At the DFT (r2SCAN) level, Ag5Cu3 (space group Cm) shows an electronic density of states near the Fermi level (within about 0.4 eV) of 0.273 states/eV per atom.

At the hybrid DFT (HSE06) level, Hf_Nb in ordered Ta0.5Nb0.5C (space group P4/nmm) (1 out of 8) shows an electronic density of states near the Fermi level (within about 0.4 eV) of 0.268 states/eV per atom.

At the HISS level, Va_Hg^{0} in Ag2HgGeS2Te2 (space group Fmm2) (32 atoms/cell) shows an electronic density of states near the Fermi level (within about 0.4 eV) of 0.213 states/eV per atom.

According to hybrid DFT (HSE06), Sn_Mg (site 1 of 2) in ordered Ba2.5Sr0.5Mg2 (space group P4/mmm) (1 out of 16) has an electronic density of states near the Fermi level (within about 0.4 eV) of 0.860 states/eV per atom.

According to DFT (r2SCAN), Cd substituting for Mg in MgIrZn2 (space group I-4m2) (1 in 9) has an electronic density of states near the Fermi level (within about 0.4 eV) of 0.342 states/eV per atom.

According to GAM, Ir_Y^{0} in Y3Ir2In4 (space group P-6) (27 atoms/cell) has an electronic density of states near the Fermi level (within about 0.4 eV) of 0.575 states/eV per atom.

According to DFT (PBEsol), UCu2Si2 (space group P4/nmm) has an electronic density of states near the Fermi level (within about 0.4 eV) of 1.345 states/eV per atom, a spin polarization near the Fermi level of 70.76 % and a largest local magnetic moment (spin contribution) of 1.866 μB. Experiment gives UCu2Si2 (I4/mmm) an ordered moment of 2 μB (for U, neutron powder diffraction).

According to DFT (PBEsol), B19 TiPd (space group Pmma) has an electronic density of states near the Fermi level (within about 0.4 eV) of 1.177 states/eV per atom.

At the HSEsol level, Pt_In in Pd3In (space group Pm-3m) (with 25% platinum) shows an electronic density of states near the Fermi level (within about 0.4 eV) of 0.603 states/eV per atom.

At the HISS level, Co_Rh in TiIr6Rh (space group Fm-3m) (1 out of 4) shows an electronic density of states near the Fermi level (within about 0.4 eV) of 0.531 states/eV per atom, a spin polarization near the Fermi level of 14.40 % and a largest local magnetic moment (spin contribution) of 2.426 μB.

At the HSEsol level, Rh3Mg2Ga (space group P4/mmm) shows an electronic density of states near the Fermi level (within about 0.4 eV) of 0.279 states/eV per atom.

At the HISS level, Va_Pd^{0} in Sc2PdAu (space group P4/mmm) (32 atoms/cell) shows an electronic density of states near the Fermi level (within about 0.4 eV) of 0.497 states/eV per atom.